Calculated properties

sulfur dioxide (SO<sub>2</sub>) (P2<sub>1</sub>2<sub>1</sub>2<sub>1</sub>) was studied in rVV10, where its lowest optical phonon frequency at Γ (imaginary shown as negative) equals 58.70 1/cm.

Al<sub>4</sub>BAs<sub>5</sub> (R3m) was studied in r2SCAN, where its ΔH<sub>f</sub> equals -0.39 eV per atom.

Within rigid-ion Morse (force field), hexagonal gadolinium oxide (P-3m1) ([1-100]–[0001] shear strain: +3.38%) is found to have a lowest optical phonon frequency at Γ (imaginary shown as negative) of 87.40 1/cm.

Cs3Cu3As2 (R-3m) was studied in TM, where its ΔH<sub>f</sub> equals -0.24 eV per atom.

Cd<sub>3</sub>ZnO<sub>4</sub> (R3m) was studied in PBEsol, where its ΔH<sub>f</sub> equals -1.08 eV per atom.

Ge<sub>4</sub>AsP<sub>3</sub> (I4mm) (pressurized to 3 GPa) was studied in PBEsol, where its lowest optical phonon frequency at Γ (imaginary shown as negative) equals 71.63 1/cm.

Within HSE06, HfSnO4 (Cmmm) (-3% biaxial strain in the (001) plane) is found to have a theoretical direct gap E<sub>g</sub>,dir of 4.371 eV.

Within PBEsol, Ge<sub>11</sub>Sn<sub>5</sub> (P3m1) is found to have an electronic density of states near the Fermi level (within about 0.4 eV) of 0.182 states/eV per atom.

Within HSE06, Cu<sub>3</sub>Si<sub>2</sub> (C2/m) is found to have an electronic density of states near the Fermi level (within about 0.2 eV) of 0.217 states/eV per atom.

InAl<sub>4</sub>PAs<sub>4</sub> (R3m) (under uniaxial strain of +0.75% in the [0001] direction) was studied in OFR2, where its energy difference ΔE with respect to the unstrained lattice equals 0.451 meV atom⁻¹ and its uniaxial stress σ (positive in tension) equals 0.958 GPa.

Within PBEsol+D3, potassium hydrosulfide (KHS) (P2<sub>1</sub>/m) is found to have a cell volume per atom of 21.7 Å^3/atom.

Within SevenNet-l3i5 (machine-learned potential), Hg<sub>5</sub>Se<sub>2</sub>Te<sub>3</sub> (R3m) (under uniaxial strain of +0.75% in the [1-100] direction) is found to have a cell volume per atom of 34.5 Å^3/atom.

Within PBEsol, Mo6Ge2P (P-62m) is found to have a theoretical VBM–CBM gap of 0.00 eV.

Ti5WCu2 (I4/mmm) was studied in PET-OMat-S (machine-learned potential), where its bulk modulus B equals 127 GPa.

MgAl2Te4 (R-3m) was studied in BEEF-vdW, where its ΔH<sub>f</sub> equals -0.54 eV per atom.

Within r2SCAN+rVV10, CsNaWCl<sub>6</sub> (P312) is found to have a cell volume per atom of 32.7 Å^3/atom.

Ga4AlP4As (Imm2) (+0.8% biaxial strain in the (010) plane) was studied in PBEsol (remark: without LO-TO splitting), where its highest-frequency Γ mode without LO–TO splitting equals 443 1/cm.

Within PBEsol, BeAl2Te4 (I-4) is found to have a Debye characteristic temperature from elastic data of 243.3 K.

AlBAsSb (R3m) (at 8 GPa) was studied in TASK, where its electronic density of states near the Fermi level (within about 0.2 eV) equals 0.225 states/eV per atom and its ⟨v<sub>F</sub>⟩ equals 11.57 10⁵ m/s.

Within SevenNet-l3i5 (machine-learned potential), Sr<sub>2</sub>AsCl (R-3m) is found to have an elastic constant C<sub>44</sub> of 13.91 GPa, a Poisson's ratio from the Hill-averaged bulk and shear moduli of 0.313, a polycrystalline P-wave velocity of 3.633 km s⁻¹, a transverse acoustic velocity v<sub>T</sub> in polycrystalline form of 1.895 km s⁻¹ and a Debye characteristic temperature from elastic data of 199.1 K.

Within HSE06, Mg2TiGeO6 (C2/m) is found to have a theoretical direct gap E<sub>g</sub>,dir of 4.021 eV.

In experiments on GaP (F-43m), the volume is 20.24 Å³/atom (diffraction). wurtzite GaP (P63mc) was studied in PET-OMAD-S (machine-learned potential), where its cell volume per atom equals 20.1 Å^3/atom.

Within PBEsol, Zn<sub>3</sub>S<sub>2</sub>Te (I-4m2) is found to have a cell volume per atom of 21.9 Å^3/atom.

As measured, Bi2CuO4 (P4/ncc) has a volume of 14.96 Å³/atom (30 K, diffraction). Within HISS, kusachiite (copper bismuth oxide) (remark: not the ground state) is found to have a cell volume per atom of 15.1 Å^3/atom.

Within r2SCAN, HfAu<sub>4</sub> (I4/m) is found to have an electronic density of states near the Fermi level (within about 0.2 eV) of 0.252 states/eV per atom.

Ca<sub>2</sub>AuCu (Fm-3m) was studied in PBEsol (remark: without LO-TO splitting), where its highest-frequency Γ mode without LO–TO splitting equals 212 1/cm.

Within r2SCAN, LaIn2BiTeS3 (Pm) is found to have a ΔH<sub>f</sub> of -0.97 eV per atom.

In the lab, Na3SbSe4 (I-43m) shows a volume of 26.38 Å³/atom (diffraction). sodium selenoantimonate (Na<sub>3</sub>SbSe<sub>4</sub>) (I-42m) was studied in r2SCAN, where its cell volume per atom equals 32.8 Å^3/atom.

Ta<sub>2</sub>MoAlN<sub>2</sub> (P4/nmm) was studied in PBEsol, where its elastic constant C<sub>33</sub> equals 308.4 GPa, its elastic constant C<sub>44</sub> equals 146.9 GPa, its Poisson's ratio from the Hill-averaged bulk and shear moduli equals 0.249, its polycrystalline P-wave velocity equals 6.196 km s⁻¹, its transverse acoustic velocity v<sub>T</sub> in polycrystalline form equals 3.582 km s⁻¹ and its Debye characteristic temperature from elastic data equals 516.0 K.

Within r2SCAN, MgZnTe<sub>2</sub> (Pmc2<sub>1</sub>) (biaxially strained by +2.4% in the (100) plane, cell otherwise fixed) is found to have a lowest optical phonon frequency at Γ (imaginary shown as negative) of 42.51 1/cm, an orientationally averaged electronic relative permittivity ε<sub>r</sub>,∞ of 6.180 and a directionally averaged long-wavelength refractive index of 2.486.

CdZn<sub>4</sub>Se<sub>4</sub>Te (R3m) was studied in SOGGA, where its ΔH<sub>f</sub> equals -0.51 eV per atom.

Experimentally, unstrained HgCdC4N4S4 (I-4) has a band gap of 3.27 eV. Within HSE06, HgCdC<sub>4</sub>N<sub>4</sub>S<sub>4</sub> (I-4) (+3% strain along [100], no Poisson relaxation) is found to have a theoretical direct gap E<sub>g</sub>,dir of 3.738 eV.